DFT results

Task: estimate the DFT-PBEsol result for orthorhombic MoTa5 (Cmmm, #65) (remark: without LO-TO splitting).
Answer: highest phonon wavenumber at q = 0 (without LO–TO splitting) 203 cm^-1

Experiment gives CdO (rocksalt, Fm-3m) a highest zone-centre phonon of 262 cm⁻¹ (infrared measurements).
Q: What does DFT (LDA) give for hexagonal cadmium oxide (P63mc, #186) (remark: without LO-TO splitting)?
A: The highest phonon wavenumber at q = 0 (without LO–TO splitting) is 472 cm^-1.

Q: What does SevenNet-0+D3(BJ) (machine-learned potential) give for CaC4Se4 (I41/amd) (remark: without LO-TO splitting)?
A: The highest phonon wavenumber at q = 0 (without LO–TO splitting) is 1943 cm^-1.

Task: estimate the PET-OMat-S+D3(BJ) (machine-learned potential) result for AuGaTe2 (I-42d) (remark: without LO-TO splitting).
Answer: highest phonon wavenumber at q = 0 (without LO–TO splitting) 197 cm^-1

Task: estimate the MACE-MPA-0 (machine-learned potential) result for hexagonal Zn2BeOTe2 (P63mc, #186) (remark: without LO-TO splitting).
Answer: highest phonon wavenumber at q = 0 (without LO–TO splitting) 825 cm^-1

Q: What does DFT-r2SCAN give for orthorhombic MgCdBaTe3 (Cmcm, #63) (remark: without LO-TO splitting)?
A: The highest phonon wavenumber at q = 0 (without LO–TO splitting) is 276 cm^-1.

Q: What does DFT-r2SCAN give for orthorhombic Ni2Al3 (Immm, #71) ((100)-plane biaxial strain: -1%) (remark: without LO-TO splitting)?
A: The highest phonon wavenumber at q = 0 (without LO–TO splitting) is 390 cm^-1.

Task: estimate the DFT-r2SCAN result for tetragonal CuPdPtHf (I-4m2, #119) (remark: without LO-TO splitting).
Answer: highest phonon wavenumber at q = 0 (without LO–TO splitting) 184 cm^-1